Calculated properties

Crystal	Space group	observed	Functional	Remark	Compression modulus [GPa]
Se3Y4	R-3m	-	PET-OMat-S (machine-learned potential)	-	65
Ag3W	I4/mmm	-	SevenNet-l3i5 (machine-learned potential)	-	133
LiO6Pb2Re	Fm-3m	-	MACE-MPA-0 (machine-learned potential)	-	79
Ba2BiSbO6	R-3	-	MACE-MPA-0 (machine-learned potential)	doubtful: the cell is unstable against strain in DFT	121
β-InSe	P63/mmc	InSe (3-layer polytype, R3m): bulk modulus = 24 GPa (single crystal, single-crystal X-ray diffraction under pressure)	SevenNet-0+D3(BJ) (machine-learned potential)	-	33
Ga7P4As2Sb	Cm	-	SevenNet-l3i5 (machine-learned potential)	-	64
MgCdZnO3	P3m1	-	MACE-MPA-0 (machine-learned potential)	-	104
cubic I3PbRb	Pm-3m	-	PET-OMAD-S (machine-learned potential)	-	17
Cd4Pd3	C2/m	-	PET-OMat-S (machine-learned potential)	-	31
CoFe6MnPt2	P4mm	-	PET-OMat-S (machine-learned potential)	-	178
α-CsCl	Pm-3m	bulk modulus = 18.2 GPa (CsCl type, 300 K, adiabatic)	PBE+D3(BJ)	-	17
Al2InN4Y	P-42m	-	rev-vdW-DF2	-	147
Te	Pm-3m	Te (P3121): bulk modulus = 23.3 GPa (298 K)	DFT (PBE)	-	50
Pt	-	bulk modulus = 280 GPa (polycrystal, annealed, commercial purity)	rev-vdW-DF2	-	262
InN3ScY	P3m1	-	DFT (PBEsol)	-	185
Co2Cu3	R-3m	-	MACE-MPA-0 (machine-learned potential)	-	157